{"compound": "CaZnAl(100) slab", "space_group": "Imm2", "system": "6.8 Å film", "method": "BLYP", "electronic density of states near the Fermi level (within about 0.2 eV) [states/eV per atom]": 0.678}
{"compound": "ScCo6Ge6(10-11) slab", "space_group": "P6/mmm", "system": "3.8 Å film", "method": "HISS", "E_vac − EF [eV]": 4.69}
{"compound": "inverse perovskite Ba3SiO(001) slab", "system": "14.8 Å film", "method": "PET-OMat-S (machine-learned potential)", "surface formation energy [J/m²]": 0.33}
{"compound": "BaMgS2", "space_group": "Pmmn", "system": "(100) surface, 12.5 Å film", "method": "r2SCAN+D4+SOC", "calculated E_gap [eV]": 3.14}
{"compound": "Cr3OsS4", "space_group": "P-1", "method": "LDA", "remark": "doubtful: it includes the strain energy of another functional's geometry", "E_f [eV atom⁻¹]": -0.56}
{"compound": "HfTi2Ga2", "space_group": "P4/mbm", "system": "(100) surface, 14.4 Å film", "method": "HISS", "electronic density of states near the Fermi level (within about 0.2 eV) [states/eV per atom]": 0.712}
{"compound": "Cs2ReFBr5(100) slab", "space_group": "I4mm", "system": "3.7 Å film", "method": "HSE06", "remark": "not the ground state", "ionisation energy [eV]": 6.36}
{"compound": "Fe2Pt2Ni5", "system": "(100) surface slab, about 12 Å thick (on the ordered crystal's own axes), with Mn for the outermost Ni", "method": "HISS", "total magnetic moment per atom [μB per atom]": 2.03}
{"compound": "cubic Cs2AgFeCl6", "system": "neutral chlorine vacancy (V(Cl)), 40-atom cell, from the pure elements", "method": "r2SCAN", "remark": "not the ground state; doubtful: the run may have ended in a false, metastable or unconverged electronic or spin state", "formation enthalpy [eV]": 1.84}
{"compound": "BiSb5SeTe8", "space_group": "Cm", "system": "sheet, 2 layers", "method": "HSE06+D3", "calculated lowest direct band-gap energy E_dir [eV]": 0.798}
{"compound": "InGa3P3Sb", "space_group": "P3m1", "system": "Zn substituting for Ga (next to 1 P and 3 Sb), 1 in 12", "method": "HSE06", "remark": "doubtful", "net spin magnetization integrated over the cell [Bohr magnetons]": 0.000, "highest spin moment of any atom [Bohr magnetons]": 0.000}
{"compound": "Sr2Ni3", "space_group": "Immm", "method": "MGGAC", "electronic density of states near the Fermi level (within about 0.2 eV) [states/eV per atom]": 0.652}
{"compound": "TlCrOsO6(11-20) slab", "space_group": "P312", "system": "5.1 Å film", "method": "HSE06", "electron affinity [eV]": 4.21}
{"compound": "YScAuAg", "space_group": "F-43m", "system": "(110) surface, 9.8 Å film", "method": "r2SCAN", "average nearest-neighbor distance ⟨dNN⟩ [Å]": 2.841, "film thickness (nucleus to nucleus) [Å]": 8.031, "separation of the closest pair of atoms [Å]": 2.796}
{"compound": "Sb2STe2", "space_group": "R3m", "system": "bismuth-on-tellurium substitution (Bi(Te)) (6-fold site), under +1.2% of biaxial strain in the (0001) plane, 12.5% Bi", "method": "r2SCAN+rVV10", "calculated max. energy gap near EF [eV]": 0.551, "calculated highest occupied to lowest unoccupied eigenvalue gap [eV]": 0.000}
{"compound": "Ba4SeTe3", "space_group": "Cmmm", "system": "P substituting for Se, 1 in 4", "method": "HSE06", "remark": "doubtful: it includes the strain energy of another functional's geometry", "substitution energy [eV]": 3.41}
{"compound": "FeGeO3 clinopyroxene", "space_group": "C2/c", "system": "(001) surface, 7.5 Å film", "method": "r2SCAN", "average nearest-neighbor distance ⟨dNN⟩ [Å]": 1.791, "film thickness (nucleus to nucleus) [Å]": 6.372, "separation of the closest pair of atoms [Å]": 1.698}
{"compound": "MgLa2MnO6(11-20) slab", "space_group": "R-3", "system": "11.0 Å film", "method": "HSE06", "remark": "doubtful: the result may have an error that comes from the set-up or the analysis", "highest spin moment of any atom [Bohr magnetons]": 2.684}
{"compound": "Y3PtZn3Si2(10-10) slab", "space_group": "P-62m", "system": "17.6 Å film", "method": "HSE06", "electronic density of states near the Fermi level (within about 0.2 eV) [states/eV per atom]": 0.303}
{"compound": "RuCo2Rh6", "space_group": "Immm", "method": "TM", "remark": "doubtful: it includes the strain energy of another functional's geometry", "formation energy referenced to the I4/mmm phases of RuRh8 and RuCo8 [meV atom⁻¹]": 61.55}
{"compound": "α-PbO2-type SnO2", "space_group": "Pbcn", "system": "calcium-on-tin substitution (Ca(Sn)), 1 in 8", "method": "PBEsol", "net spin magnetization integrated over the cell [Bohr magnetons]": 2, "highest spin moment of any atom [Bohr magnetons]": 0.276}
{"compound": "Hf3VS8", "space_group": "P2/m", "method": "HSE03", "highest spin moment of any atom [Bohr magnetons]": 1.097}
{"compound": "ScPt2", "space_group": "Fddd", "system": "nickel-on-platinum substitution (Ni(Pt)) (next to 6 Pt and 6 Sc), 1 in 16", "method": "MACE-MPA-0 (machine-learned potential)", "substitution energy [eV]": 1.13}
{"compound": "VSnSSe3", "space_group": "Pm", "system": "2D sheet, 2 layers", "method": "r2SCAN+D3(BJ)", "remark": "doubtful: the cells may differ in a second way, such as a distortion that only some of them made, so their differences needn't come from the stated change", "total magnetic moment per atom [μB per atom]": 0.19}
{"compound": "Sr8AuAs5", "space_group": "I-4", "system": "neutral gold-on-arsenic antisite (Au(As)) (site 1 of 2), 28-atom cell, from the pure elements", "method": "MACE-MPA-0+D3(BJ) (machine-learned potential)", "formation enthalpy [eV]": 1.36}
{"compound": "CrN", "space_group": "P63/mmc", "system": "(11-20) surface, 4.0 Å film", "method": "LDA", "E_vac − EF [eV]": 4.57}
{"compound": "In2Al3P2As3(100) slab", "space_group": "C2", "system": "18.2 Å film", "method": "PBEsol", "ionisation energy [eV]": 4.79}
{"compound": "LaVO4", "space_group": "I41/a", "system": "(001) surface, 8.9 Å film", "method": "LDA", "calculated E_gap [eV]": 2.94, "experiment": "bulk LaVO4 (monoclinic monazite, P21/c): band gap = 3.5 eV (powder)"}
{"compound": "Mg7Au2In", "space_group": "I4/mmm", "system": "neutral magnesium-on-gold antisite (Mg(Au)), 50-atom cell", "method": "GAM", "electronic density of states near the Fermi level (within about 0.4 eV) [states/eV per atom]": 0.362}
{"compound": "AuO", "space_group": "C2/c", "method": "r2SCAN+rVV10", "electronic density of states near the Fermi level (within about 0.2 eV) [states/eV per atom]": 0.192}
{"compound": "Hf2CSn(11-20) slab", "space_group": "R3m", "system": "4.9 Å film", "method": "HSEsol", "E_vac − EF [eV]": 3.46}
{"compound": "V14WMo", "space_group": "Cmmm", "system": "neutral V vacancy (site 5 of 6), 32-atom cell, from the pure elements", "method": "optB88-vdW", "remark": "doubtful: it includes the strain energy of another functional's geometry", "formation enthalpy [eV]": 2.83}